Ba2GaTiSe5 (#36)
functional: r2SCAN+rVV10
V/N: 27.3 Å³ per atom

CrAu3 (#139)
functional: r2SCAN
V/N: 17.0 Å³ per atom

Pd2Te3 (#148)
functional: r2SCAN
V/N: 24.6 Å³ per atom

Tl3NdAc2Te6 (#12)
functional: r2SCAN+rVV10
V/N: 38.4 Å³ per atom

thallium hexafluorophosphate (TlPF6) (#166)
functional: r2SCAN
V/N: 14.9 Å³ per atom
observed: TlPF6 (Pa-3): volume = 15.64 Å³/atom (diffraction)

CaLa6Co3 (#11)
functional: r2SCAN
V/N: 31.3 Å³ per atom

Rb5RuO4F2 (#38)
functional: r2SCAN
V/N: 22.2 Å³ per atom

RbTaV2O8 (#62)
functional: r2SCAN
V/N: 15.8 Å³ per atom

TlAuUS3 (#63)
functional: r2SCAN+rVV10
V/N: 24.8 Å³ per atom

La8Ge5As (I-4)
functional: r2SCAN
V/N: 29.4 Å³ per atom

Li2AmO3 (#65)
functional: r2SCAN
V/N: 12.2 Å³ per atom

Mg6MnS8 (#225)
functional: r2SCAN
V/N: 18.3 Å³ per atom

CsHgAsO4 (P-1)
functional: r2SCAN
V/N: 19.7 Å³ per atom

SrCaAuSn (#216)
functional: r2SCAN
V/N: 28.2 Å³ per atom

PtCu2Zn (#59)
functional: r2SCAN
V/N: 12.9 Å³ per atom

KAu3Te2 (#164)
functional: r2SCAN+rVV10
V/N: 31.2 Å³ per atom